DFT results

Formula	Symmetry	experimental value	Method	Theoretical smallest direct gap [eV]
rutile HfO₂	P4₂/mnm, #136	HfO2 (monoclinic, P21/c): smallest direct gap = 5.61 eV (powder, 300 K, diffuse reflectance)	PBE	3.902